First-principles data

ferroelectric LiNbO3 (R3c, #161) by B3LYP → cell length a 5.173 Å, lattice parameter c 13.986 Å; vs measured: a = 5.143, c = 13.844 Å (ferroelectric R3c, hexagonal setting, XRD)
alpha-TeO2 by revPBE+D3 → V/N 14.7 Å³/atom; vs measured: volume = 14.66 Å³/atom (diffraction)
WOCl4 (I4, #79) by LAK → V/N 23.8 Å³/atom; vs measured: volume = 23.94 Å³/atom (diffraction)
Pd2MnSn (Fm-3m) by revPBE → spin contribution to the Mn magnetic moment 4.03 Bohr magnetons; vs measured: ordered moment = 4.2 μB (for Mn)